With r²SCAN, we obtain for orthorhombic HgGdCsSe₃ (Cmcm) a local spin moment on Gd of 6.99 μ_B. Calculations on orthorhombic GaGd₄SbS₉ (Aea2) with LDA yield a local spin moment on Gd of 6.86 μ_B. Calculations on tetragonal gadolinium vanadate (I4₁/amd) with AM05 yield a local spin moment on Gd of 6.82 μ_B. As measured, GdN (Fm-3m) has an ordered moment of 7 μB (film, 79.4 nm, for Gd, SQUID saturation magnetisation). Calculations on GdN (Fm-3m) with HSEsol yield a local spin moment on Gd of 6.94 μ_B. Calculations on MgZn2-type Ru₂Gd with r²SCAN yield a local spin moment on Gd of 7.17 μ_B and a local spin moment on Ru of 0.67 μ_B. With HSEsol, we obtain for hexagonal Gd₅Si₃ (P6₃/mcm) a local spin moment on Gd of 7.30 μ_B. Calculations on cubic gadolinium oxide with PBE+D3 yield a local spin moment on Gd of 6.79 μ_B. With optB86b-vdW, we obtain for cubic Laves phase Ir₂Gd a local spin moment on Gd of 6.97 μ_B. Calculations on monoclinic GdK₃F₆ (P2₁/c) with r2SCAN0 yield a local spin moment on Gd of 6.87 μ_B. Calculations on double perovskite barium gadolinium niobate (I4/m) with HSE06 yield a local spin moment on Gd of 6.86 μ_B. Calculations on orthorhombic PtGd (Pnma) with vdW-DF3-opt2 yield a local spin moment on Gd of 6.96 μ_B. Calculations on half-Heusler BiPdGd with r2SCAN0 yield a local spin moment on Gd of 7.09 μ_B. Calculations on hexagonal AgGdGe (P6̄2m) with BEEF-vdW yield a local spin moment on Gd of 6.95 μ_B. With r²SCAN, we obtain for orthorhombic gadolinium monosilicide (Pnma) a local spin moment on Gd of 7.22 μ_B. With optB88-vdW, we obtain for cubic RhGd (Pm3̄m) a local spin moment on Gd of 6.95 μ_B and a local spin moment on Rh of 0.07 μ_B. With LDA, we obtain for rock-salt gadolinium arsenide a local spin moment on Gd of 6.91 μ_B.